Calculated properties

Q: What does rigid-ion Morse (force field) give for ZnMgO₂ in R3m, no. 160 (under biaxial strain of +0.75% in the (0001) plane)?
A: The volume is 12 A^3/atom.

Q: What does optB88-vdW give for nickel monoaluminide (NiAl) in R3̄m, no. 166?
A: The volume is 13 A^3/atom.
Experiment gives NiAl (Pm-3m) a volume of 11.96 Å³/atom (diffraction).

Task: estimate the DFT-r2SCAN result for NbTaP₂ in P6̄m2, no. 187.
Answer: D(E) averaged from about 0.2 eV below to about 0.2 eV above E_F 0.161 states/eV per atom, mean carrier speed at the Fermi energy 3.700 10⁵ m/s, VRH shear modulus G 126.0 GPa, Hill-averaged Young's modulus 312.8 GPa, elastic stiffness coefficient c11 291.8 GPa and elastic stiffness coefficient c12 119.4 GPa

Task: estimate the DFT-PBEsol result for lithium fluoride (LiF).
Answer: calculated minimum vertical band gap 8.984 eV
In the lab, it shows a band gap of 13.7 eV (rock salt, mostly low-temperature values).